[PET-MAD-S 1.6 (machine-learned potential)] orthorhombic ZnCaAsI (Pmm2): ΔEf = -0.89 eV per atom
[AM05] rhombohedral Ga3In2P5 (R3m): ΔEf = -0.30 eV per atom
[DFT (LDA)] orthorhombic SnO (Cmce), started as Cmc21 (remark: doubtful: it includes the strain energy of another functional's geometry): ΔEf = -1.40 eV per atom [measured: SnO (P4/nmm): formation enthalpy = -285.8 kJ/mol (298 K)]
[MACE-MPA-0 (machine-learned potential)] rhombohedral Al2MgO4 (R3m): ΔEf = -3.08 eV per atom [measured: Al2MgO4 (Fd-3m): formation enthalpy = -2299 kJ/mol (298 K, NIST-JANAF thermochemical tables)]
[revTPSS] monoclinic Al5CuNi2IrCo (Pm) (remark: doubtful: it includes the strain energy of another functional's geometry): ΔEf = -0.61 eV per atom
[DFT-PBE] orthorhombic NbLi3S2Te2 (Cmm2): ΔEf = -0.86 eV per atom
[DFT-r2SCAN] trigonal AlTiN (P31m) (remark: doubtful: it includes the strain energy of another functional's geometry): ΔEf = -0.87 eV per atom
[DFT-PBE] AlInO3 (R-3c): ΔEf = -2.15 eV per atom
[DFT-PBE] rhombohedral SnZnN2 (R3m) (remark: doubtful: it includes the strain energy of another functional's geometry): ΔEf = 0.04 eV per atom
[DFT (LDA)] monoclinic W2NbHfO8 (C2/m) (remark: doubtful: it includes the strain energy of another functional's geometry): ΔEf = -2.69 eV per atom
[DFT-r2SCAN] orthorhombic NbW2Ta (Pmmm) (remark: doubtful: it includes the strain energy of another functional's geometry): ΔEf = -0.04 eV per atom
[MACE-MPA-0 (machine-learned potential)] tetragonal Al6La (P4/nbm): ΔEf = -0.20 eV per atom